* rutile VO2 (P42/mnm), (100) surface, 11.3 Å film: DFT (PBEsol) net magnetic moment μ 0.33 Bohr magnetons per atom
* Mn₃As₂ (C2/m), (010) surface, 3.5 Å thick layer: r2SCAN meta-GGA net magnetic moment μ 1.97 Bohr magnetons per atom
* Co₃B (Pnma), (100) surface, 7.6 Å thick layer: r2SCAN meta-GGA net magnetic moment μ 1.09 Bohr magnetons per atom
* PtNi₂ (Immm), (001) surface, 3.9 Å thick layer: r2SCAN meta-GGA net magnetic moment μ 0.73 Bohr magnetons per atom
* Hf, (10-10) film, about 11 Å thick, with Ti for the outermost Hf: DFT (PBEsol) (remark: doubtful) net magnetic moment μ 0.00 Bohr magnetons per atom
* AgCrS₂ (R3m), (11-20) surface, 5.3 Å thick layer: DFT (PBE) net magnetic moment μ 0.75 Bohr magnetons per atom
* VFe, (110)-oriented film, around 10 angstroms thick, outermost vanadium swapped out for aluminum: DFT-LDA net magnetic moment μ 0.00 Bohr magnetons per atom
* CoAgCu (P2₁/m), (010) surface, 6.7 Å thick layer: DFT (PBE) net magnetic moment μ 0.60 Bohr magnetons per atom
* FeBC (P6₃mc), (10-10) surface, 4.7 Å thick layer: DFT (PBEsol) (remark: doubtful: the cells may differ in a second way, such as a distortion that only some of them made, so their differences needn't come from the stated change) net magnetic moment μ 0.85 Bohr magnetons per atom
* B2 FeCo, (110) surface, 7.9 Å thick layer: DFT (PBEsol) net magnetic moment μ 2.23 Bohr magnetons per atom
* FeCoNi₂B₂ (Fmm2), (110) surface, 7.2 Å thick layer: DFT (PBEsol) net magnetic moment μ 0.57 Bohr magnetons per atom
* NiO (Fm-3m): revPBE (remark: not the ground state) net magnetic moment μ 0.93 Bohr magnetons per atom
* NiFe (P4/nmm), (100) surface, 5.0 Å thick layer: DFT (PBE) net magnetic moment μ 1.73 Bohr magnetons per atom
* VAlSb (P3₁12): DFT (PBE) net magnetic moment μ 0.15 Bohr magnetons per atom
* VSnSe₄ (C2/m): r2SCAN meta-GGA net magnetic moment μ 0.19 Bohr magnetons per atom
* CsErSe₃S (Aem2): DFT (PBEsol) (remark: not the ground state) net magnetic moment μ 0.46 Bohr magnetons per atom
* CrMnP2S6 (C2), sheet, 1 layer: rev-vdW-DF2 net magnetic moment μ 0.70 Bohr magnetons per atom
* NiPt (R-3m): DFT (PBE) net magnetic moment μ 0.52 Bohr magnetons per atom; vs observed: Ni0.5Pt0.5 (alloy, Fm-3m): saturation moment per atom = 0.22 μB (average moment per atom)
* GdSb, (001)-oriented film, around 9 angstroms thick, outermost gadolinium swapped out for yttrium: DFT-LDA net magnetic moment μ 1.17 Bohr magnetons per atom
* Ti₃Pb, (0001)-oriented film, around 10 angstroms thick, outermost lead swapped out for indium: DFT (PBEsol) net magnetic moment μ 0.26 Bohr magnetons per atom
* B2 FeRh, (110) surface, 6.3 Å thick layer: r2SCAN meta-GGA net magnetic moment μ 2.17 Bohr magnetons per atom
* bcc Fe (Im-3m): DFT (PBE) net magnetic moment μ 2.09 Bohr magnetons per atom; vs observed: saturation moment per atom = 2.22 μB (bulk)
* rhombohedral CrCl₃, 2D slab, 1L nanosheet: r2SCAN+rVV10 net magnetic moment μ 0.75 Bohr magnetons per atom
* Sr₂FeO₃Cl (P4/nmm), (100) surface, 9.7 Å thick layer: HSEsol (remark: not the ground state) net magnetic moment μ 0.71 Bohr magnetons per atom